DFT results

compound & space group & system & experiment & theory & result \\
\hline
Mo₂CoNi & Pmmm & - & - & PBEsol & mass density 10.20 g/cm3; mean NN distance 2.595 Å; a 2.612 Å; b lattice parameter 3.694 Å; c 5.224 Å; mean distance d_avg of the 12 nearest atoms from the Mo site 2.612 Å \\
galena (PbS) & Fm-3m & +3.6% biaxial strain in the (001) plane & unstrained PbS (Fm-3m): volume 25.98 Å³/atom (200 K, diffraction) & PET-MAD-S 1.6 (machine-learned potential) & cell volume per atom 28 A^3/atom \\
Janus SnSSe & P3m1 & +3% biaxial strain in the (0001) plane & - & PBE+D3(BJ) & out-of-plane strain normal to (0001) -3.409 % \\
CdZnS2 & P3m1 & - & - & PBEsol & harmonic mean of the directional hole effective masses 0.383 m0; shear modulus (VRH average) 23.02 GPa; VRH Young's modulus 62.09 GPa; elastic stiffness constant C11 96.33 GPa; elastic stiffness constant C12 52.98 GPa \\